Calculations on InGaTe (space group P3m1) with r2SCAN meta-GGA yield a volume of 27.5 Å³ per atom.
Calculations on BaSr₃Hg₄In₄ (space group Pm, no. 6) with r2SCAN meta-GGA yield a volume of 29.7 Å³ per atom.
With r2SCAN meta-GGA, we obtain for Cd₂SnSe₂Te (space group C2/m, no. 12) a volume of 26.1 Å³ per atom.
With DFT (PBEsol), we obtain for Ga₅NAs₄ (space group I-4, no. 82) a volume of 19.8 Å³ per atom.
Calculations on CsPSSe₂ (space group Immm, no. 71) with DFT (PBEsol) yield a volume of 31.8 Å³ per atom.
With SevenNet-0 (machine-learned potential), we obtain for TiHfO₄ (space group I4₁/a, no. 88) a volume of 10.7 Å³ per atom.
Calculations on Hg₇Se₆Te (space group R3m, no. 160) with HSE06 hybrid DFT yield a volume of 30.3 Å³ per atom.
Calculations on Si (silicon) (space group C2/m, no. 12) ([100] axis strained uniaxially by -1%) with r2SCAN meta-GGA yield a volume of 20.8 Å³ per atom. Experiment gives unstrained Si (Fd-3m) a volume of 20.02 Å³/atom (300 K, diffraction).
With PET-OMAD-S (machine-learned potential), we obtain for MoPd₂Ir (space group Cmcm, no. 63) a volume of 14.5 Å³ per atom.
Calculations on Ba5P4 (space group Cmce) with vdW-DF2 yield a volume of 35.1 Å³ per atom. In the lab, Ba5P4 (Pnma) shows a volume of 32.10 Å³/atom (diffraction).
Calculations on monoclinic indium tantalate with SOGGA yield a volume of 12.0 Å³ per atom. Measurements on InTaO4 (P2/c) find a volume of 11.98 Å³/atom (diffraction).
Calculations on ZrAuAl (space group P63/mmc) (-1.5% uniaxial strain along [11-20]) with DFT (PBEsol) yield a volume of 18.0 Å³ per atom.
Calculations on Sr₂Zn₃Al₅ (space group P-4m2, no. 115) with PET-MAD-S 1.6 (machine-learned potential) yield a volume of 21.0 Å³ per atom.
With DFT (PBEsol), we obtain for YAgSeS (space group P3m1, no. 156) (biaxially strained by +0.5% in the (0001) plane) a volume of 23.8 Å³ per atom.
With DFT (PBEsol), we obtain for MoZr₂TiN₄ (space group Pmm2, no. 25) a volume of 10.7 Å³ per atom.
With LDA+U, we obtain for Nd3SrN (space group Pm-3m) a volume of 26.1 Å³ per atom.
Calculations on HgBi₂F₈ (space group C2/m, no. 12) with DFT (PBEsol) yield a volume of 15.4 Å³ per atom.
Calculations on Ga₂AsSb (space group P3m1, no. 156) ([11-20] axis strained uniaxially by +1.2%) with HSE06 hybrid DFT yield a volume of 26.0 Å³ per atom.
With DFT (PBEsol), we obtain for ScInN₂ (space group Pmn2₁, no. 31) a volume of 14.8 Å³ per atom.
With r2SCAN meta-GGA, we obtain for Cs₂TiSe₃ (space group Cmcm, no. 63) (biaxially strained by -1% in the (010) plane) a volume of 34.9 Å³ per atom.
With DFT (PBEsol), we obtain for Mg₂Ru₂O₈ClF (space group Cm, no. 8) a volume of 16.8 Å³ per atom.
Calculations on BaAs₃ (space group C2/m, no. 12) with HSE06 hybrid DFT yield a volume of 27.8 Å³ per atom.
Calculations on Ca₂ZnAsSb (space group Cmc2₁, no. 36) with DFT-LDA yield a volume of 24.4 Å³ per atom.
With SOGGA11, we obtain for LiSrAs (space group P6₃/mmc, no. 194) a volume of 24.3 Å³ per atom. Measurements on LiSrAs (Pnma) find a volume of 23.13 Å³/atom (295 K, diffraction).